orthorhombic scandium indium telluride (ScInTe3) (Cmc21, No. 36); G₀W₀@r2SCAN; bandgap calculated with G0W0: 1.34 eV
tetragonal zirconium vanadium silicide (ZrVSi) (P4/nmm, No. 129), spin-paired calculation; r2SCAN; cell volume per atom: 16.3 Å³/atom; vs experimental value: ZrVSi (P4/nmm): volume 16.41 Å³/atom (diffraction)
monoclinic Ga3SiCN3 (Pm, No. 6); r2SCAN+rVV10; crystal density: 5.50 g cm⁻³; decomposition energy ΔE_d (compound minus competing phases): 48 meV per atom; crystal binding energy relative to isolated atoms: 5.13 eV per atom
Cd8Al8Sb8Te7Se (P1); HSEsol; ΔE_f: -0.40 eV per atom
tetragonal ordered CuGa0.5Al0.5S2 (I-4, No. 82); r2SCAN+rVV10; magnetization M: 0.00 Bohr magnetons per atom
rhombohedral titanium antimonide (Ti8Sb) (R-3, No. 148); r2SCAN; magnetization M: 0.74 Bohr magnetons per atom
orthorhombic silver cadmium fluoride (Ag3Cd2F7) (Cmc21, No. 36); DD-r2SCANH with spin-orbit coupling; excess of the smallest direct bandgap over the fundamental bandgap at the DD-r2SCANH level: 0.09 eV
tetragonal FeCrTeO6 (P42nm, No. 102); r2SCAN+rVV10; largest local moment: 3.90 Bohr magnetons; magnetic polarization J: 0.25 T; energy of the lowest non-ferromagnetic order relative to the ferromagnetic state: -78 meV per magnetic atom
triclinic KCu2AsS3 (P-1, No. 2); r2SCAN; ΔE_f: -0.57 eV per atom
tetragonal silver beryllium tin telluride (Ag2BeSnTe4) (I-4, No. 82); r2SCAN+rVV10; cell volume per atom: 29.8 Å³/atom
rhombohedral Ba2SrTeO6 (R-3, No. 148); an optimally tuned hybrid (PBE-based, with a spin-orbit correction); calculated E_g^dir − E_g (optimally tuned hybrid): 0.15 eV
perovskite strontium germanate; r2SCAN; r2SCAN-calculated ε_inf: 4.28
monoclinic titanium tin oxide (Ti9SnO20) (C2/m, No. 12); HSE06; magnetization M: 0.00 Bohr magnetons per atom
tetragonal silver zinc tin sulfide (I-42m, No. 121); r2SCAN; G: 18 GPa; Young's modulus (Y): 49 GPa
cubic lanthanum tin carbide (La3SnC) (Pm-3m, No. 221); r2SCAN; crystal density: 6.38 g cm⁻³; decomposition energy ΔE_d (compound minus competing phases): -25 meV per atom; crystal binding energy relative to isolated atoms: 5.15 eV per atom; D(E_F): 0.48 per eV per atom
Na2In2GeSe6 (Cc); HSE06; calculated smallest direct gap: 2.37 eV; calculated E_g^SOC: 2.28 eV; vs experimental value: optical gap 2.47 eV (at an unstated temperature), band gap 2.47 eV (monoclinic)
orthorhombic HoAsSe (Pnma, No. 62); r2SCAN+rVV10; G: 57 GPa; Young's modulus (Y): 139 GPa
cubic Y-V-Ni-Bi compound Y8VNi7Bi8 (F-43m, No. 216); r2SCAN; cell volume per atom: 22.9 Å³/atom
tetragonal hafnium molybdenum silicide (Hf5MoSi4) (P4/m, No. 83); r2SCAN; crystal density: 10.61 g cm⁻³; decomposition energy ΔE_d (compound minus competing phases): 7 meV per atom; crystal binding energy relative to isolated atoms: 6.47 eV per atom; D(E_F): 0.37 per eV per atom
triclinic strontium nickel chromium oxide (Sr23Ni24CrO72) (P1, No. 1); r2SCAN+U (remark: the magnetic order is undecided); largest local moment: 2.41 Bohr magnetons; magnetic polarization J: 0.03 T
orthorhombic lanthanum nickel silicide (LaNi2Si) (Cmcm, No. 63), (110) slab, spin-paired calculation; r2SCAN; surface energy γ: 1.37 J/m^2
rhombohedral nickel cobalt oxide (Ni3CoO6) (R-3, No. 148), (10-14) slab; r2SCAN; surface energy γ: 1.27 J/m^2
orthorhombic Y-Ga-Sn compound Y2GaSn (Amm2, No. 38); r2SCAN+rVV10; incompressibility: 74 GPa
triclinic manganese gold chromium oxide (Mn16AuCr7O32) (P-1, No. 2); HSE06; cell volume per atom: 11.0 Å³/atom
orthorhombic palladium selenide (Pd6Se) (Pnma, No. 62), (010) slab; r2SCAN; WF: 4.81 eV
cubic barium bismuth oxide (Ba3BiO) (Pm-3m, No. 221); r2SCAN+rVV10; G: 24 GPa; Young's modulus (Y): 62 GPa
monoclinic bismuth copper sulfide (Bi5CuS8) (C2/m, No. 12); r2SCAN+rVV10; G: 22 GPa; Young's modulus (Y): 58 GPa
Sr3NbO6 (P21/c); r2SCAN; degree of elongation of the equilibrium particle shape: 1.14; Wulff shape flatness: 1.01; area fraction of the dominant facet family in the Wulff shape: 25 %; surface energy weighted by Wulff facet area fractions: 0.552 J/m^2; formation energy of a 5 nm nanoparticle: -2.839 eV per atom
wurtzite boron phosphide (P63mc, No. 186); HSE06; calculated band-gap energy: 1.69 eV; vs experimental value: BP (phase not stated): band gap 2.1 eV (approximate value)
cubic Hf-Rh-Pd-Sn compound Hf7RhPd16Sn8 (Fm-3m, No. 225); r2SCAN; cell volume per atom: 17.4 Å³/atom
BaPd2Se4 (P21/m); r2SCAN; ΔE_f: -0.94 eV per atom
tetragonal cerium nickel copper germanide (CeNiCuGe2) (P4/nmm, No. 129), (112) slab; RPBE; DFT-RPBE adsorption energy E_ads of H: -0.43 eV; RPBE-calculated adsorption energy E_ads for CH3: 0.59 eV; H adsorption energy minus CH3 adsorption energy (RPBE): -1.01 eV